First-principles data

[DFT-r2SCAN] t-AlF₃: κ-weighted median phonon MFP (r2SCAN, BTE, 300 K) = 7.3 nm, 4-phonon to total scattering rate ratio for heat-carrying modes (phonon BTE, r2SCAN, 300 K) = 11.5 %
[DFT-r2SCAN] Hf₃Ti₂NbN₆ (#12): atomic volume = 10.8 Å³ per atom
[rev-vdW-DF2] Ir₃Te₄ (#166): formation energy from the elements = -0.03 eV atom⁻¹
[DFT-r2SCAN] OsGe (#62): formation energy from the elements = 0.12 eV atom⁻¹
[r2SCAN+rVV10] KNaMg2F6 (Fm-3m), (110) surface: E_surf = 0.88 J/m2
[DFT-r2SCAN] TaC (#194): atomic volume = 11.1 Å³ per atom [measured: TaC (Fm-3m): volume 11.04 Å³/atom (diffraction)]
[r2SCAN+rVV10] Cs₂HgSiTe₄ (#121): density ρ = 5.54 g/cm3, decomposition energy (negative if stable) = 6 meV per atom, cohesive energy per atom = 2.80 eV atom⁻¹
[DFT-r2SCAN] LiN₂ (#166): electrical resistivity due to phonon scattering at room temperature in the direction of highest conductivity, calculated with r²SCAN = 20.47 uOhm cm, maximum-to-minimum directional resistivity ratio from the r²SCAN functional = 11.55, phonon-limited resistivity at 77 K from the Ziman formula (r2SCAN) = 2.45 uOhm cm, r2SCAN phonon-limited TCR at room temperature = 0.418 % per K, r2SCAN Drude scattering time τ at room temperature = 9.6 fs, plasma energy ħω_p (r2SCAN) = 4.17 eV
[DFT-r2SCAN] TaW3N (P4/nmm): atomic volume = 13.8 Å³ per atom
[DFT-r2SCAN] Cs6Ni3As2P4 (Cmcm): calculated energy gap = 0.63 eV
[DFT-r2SCAN] Dy6Ga3Sn7 (P-6), (21-30) surface: E_surf = 0.94 J/m2
[r2SCAN+rVV10] RbKPt (#62): density ρ = 5.41 g/cm3, decomposition energy (negative if stable) = 147 meV per atom, cohesive energy per atom = 2.62 eV atom⁻¹
[DFT-r2SCAN] Ba4MgGe2N6 (Fddd): total magnetic moment per atom = 0.00 μB per atom
[DD-r2SCANH with spin-orbit coupling] CdHfN₂ (#156): calculated energy gap = 2.19 eV
[DFT-PBEsol] ScNb4C4N (I4/mmm): atomic volume = 11.0 Å³ per atom
[DFT-r2SCAN] Ti4NbN4 (I4/m): electrical resistivity due to phonon scattering at room temperature in the direction of highest conductivity, calculated with r²SCAN = 32.24 uOhm cm, maximum-to-minimum directional resistivity ratio from the r²SCAN functional = 2.02, phonon-limited resistivity at 77 K from the Ziman formula (r2SCAN) = 2.81 uOhm cm, r2SCAN phonon-limited TCR at room temperature = 0.451 % per K, r2SCAN Drude scattering time τ at room temperature = 9.1 fs, plasma energy ħω_p (r2SCAN) = 3.73 eV